Crystal & Symmetry & System & lab value & Functional & Volume [Å³ per atom] \\
\hline
tetragonal WSiC$_2$ & P$\bar{4}$m2, No. 115 & - & - & MACE-MPA-0 (machine-learned potential) & 11.6 \\
orthorhombic magnesium hydride (MgH$_2$) & Pnma, No. 62 & - & MgH2 (P42/mnm): volume = 10.27 Å³/atom (diffraction) & PBE & 8.3 \\
FePtPdNi & Pmmm & - & - & PBE & 13.7 \\
V3O4 & Fd-3m & +2.4% biaxial strain in the (001) plane & - & MS2 & 11.0 \\
rhombohedral barium iron tin oxide (BaFe$_2$SnO$_6$) & R32, No. 155 & - & - & rigid-ion Morse (force field) & 12.0 \\
hexagonal tungsten triselenide (WSe$_3$) & P6/mmm, No. 191 & - & - & PBEsol & 31.8 \\
γ-TeO2 & P212121 & -1.5% biaxial strain in the (001) plane & unstrained TeO2 (P212121): volume = 15.23 Å³/atom (diffraction) & MACE-MPA-0 (machine-learned potential) & 16.6 \\
tetragonal cesium silver antimony iodide (Cs$_2$AgSbI$_6$) & P4/mmm, No. 123 & - & - & PBE+D3 & 44.7 \\
orthorhombic lithium tantalate (LiTaO$_3$) & Cmcm, No. 63 & - & LiTaO3 (R3c): volume = 10.56 Å³/atom (diffraction) & PBEsol & 13.9 \\
Mg2Hg2Se3Te & P3m1 & - & - & PBE & 30.5 \\
trigonal hafnium molybdenum nitride (Hf$_2$MoN$_3$) & P$\bar{3}$m1, No. 164 & (0001) in-plane biaxial strain of +1.2% & - & PBE & 11.3 \\
InGaAlAs3 & P3m1 & - & - & LDA & 23.9 \\
trigonal Nb$_2$Mo$_2$SSe$_7$ & P3m1, No. 156 & (0001) in-plane biaxial strain of -0.5% & - & GFN1-xTB (tight binding) & 18.3 \\
rhombohedral Sc$_4$C$_2$TeSe & R3m, No. 160 & - & - & PET-OMAD-S (machine-learned potential) & 21.6 \\
B1 lanthanum monoselenide & - & - & volume = 27.65 Å³/atom (diffraction) & SevenNet-l3i5 (machine-learned potential) & 28.4 \\
orthorhombic ordered Si$_{0.125}$Ge$_{0.875}$ & Pmm2, No. 25 & - & - & GFN1-xTB (tight binding) & 24.0 \\
GaBAs2 & R3m & +3% biaxial strain in the (0001) plane & - & PET-OMAD-S (machine-learned potential) & 18.8 \\
orthorhombic tantalum niobium sulfide (TaNbS$_5$) & Imma, No. 74 & under 2 GPa & - & PET-OMat-S (machine-learned potential) & 24.4 \\
orthorhombic tin monosulfide (SnS) & Pnma, No. 62 & -1% uniaxial strain parallel to [001] & unstrained SnS (Pnma): volume = 24.54 Å³/atom (diffraction) & PBEsol & 23.3 \\
monoclinic ordered Zr$_{0.5}$Ti$_{0.5}$S$_2$ & P2$_1$/m, No. 11 & - & - & MACE-MPA-0+D3(BJ) (machine-learned potential) & 18.5 \\
trigonal copper indium scandium oxide (Cu$_2$InScO$_4$) & P$\bar{3}$1m, No. 162 & -1.5% uniaxial strain parallel to [0001] & - & PBE & 13.7 \\
trigonal TiMoSSe$_3$ & P3m1, No. 156 & - & - & rev-vdW-DF2 & 20.4 \\
Heusler ZrCu$_2$Al & Fm$\bar{3}$m, No. 225 & - & - & PBE & 15.3 \\
orthorhombic GeSi$_2$N$_4$ & Imma, No. 74 & (001) in-plane biaxial strain of -0.8% & - & GFN1-xTB (tight binding) & 9.3 \\